Simulation summary

Hf2TaC (C2) | DFT-r2SCAN | atomic volume: 16.7 A^3/atom
GeMoO4 (P21/c, monoclinic) | DFT-r2SCAN (remark: the magnetic order is undecided) | magnetization M: 0.00 μB/atom
Tl2V2O7 (Fd-3m, cubic) | r²SCAN+rVV10 | heat of formation: -1.86 eV atom⁻¹
VO2 (Pca21) | DFT-HSE06 | atomic volume: 9.7 A^3/atom; vs measured: VO2 (P21/c): volume 9.79 Å³/atom (diffraction)